DFT results

At the Tersoff (force field) level, wurtzite gallium monoarsenide (+3% equibiaxial strain in (11-20)) shows an atomic volume of 23.5 A^3/atom. As measured, unstrained GaAs (F-43m) has a volume of 22.59 Å³/atom (diffraction).